DFT results

Task: estimate the r2SCAN+rVV10 result for hexagonal AsAuCa in #194.
Answer: mass per unit volume 7.86 g/cm³, energy relative to competing phases -115 meV/atom, E_coh per atom 4.01 eV atom⁻¹ and DOS at the Fermi level 0.03 per eV per atom

Q: What does DFT-r2SCAN give for BaNiNpN3 in Cmcm?
A: The mass per unit volume is 8.57 g/cm³, the E_coh per atom is 5.21 eV atom⁻¹ and the DOS at the Fermi level is 0.192 per eV per atom.

Task: estimate the DFT-PBEsol result for trigonal As₂Mg₃.
Answer: band gap temperature coefficient near 300 K at fixed lattice -0.108 meV/K, PBEsol high-frequency dielectric constant 11.8, static dielectric constant (PBEsol) 25.0 and mean energy of the infrared-active phonon modes at the PBEsol level 31 meV

Task: estimate the r2SCAN+rVV10 result for RhSbTe in P213.
Answer: total magnetic moment per atom 0.0 μB/atom

Task: estimate the DFT-r2SCAN result for orthorhombic As₂Cs₂Ni in #63.
Answer: calculated Eg 0.6 eV

Q: What does DFT-PBE give for hexagonal ClScTe in #186?
A: The calculated direct band gap is 1.47 eV.

Q: What does DFT-r2SCAN give for hexagonal AlIrU in #189?
A: The total magnetic moment per atom is 0.0 μB/atom.
In the lab, AlIrU (P-62m) shows a saturation moment per atom of 0.32 μB (magnetization).

Q: What does DFT-r2SCAN give for rhombohedral F₆NaPdTl in #146?
A: The total magnetic moment per atom is 0.0 μB/atom.

Task: estimate the r2SCAN+U+rVV10 result for V2Br5Cl in Cm (remark: the magnetic order is undecided).
Answer: maximum local magnetic moment 1.82 μB, net magnetization 0.22 T and FM stabilisation energy against the most favourable competing order 0.0 meV per magnetic atom

Q: What does r2SCAN+rVV10 give for α-GeSe in Pnma?
A: The total magnetic moment per atom is 0.0 μB/atom.

Task: estimate the DFT-HSE06 result for cubic PRhS in #198.
Answer: calculated direct band gap 2.46 eV

Q: What does DFT-r2SCAN give for orthorhombic EuO₄Y₂ in #63?
A: The formation energy is -3.6 eV atom⁻¹.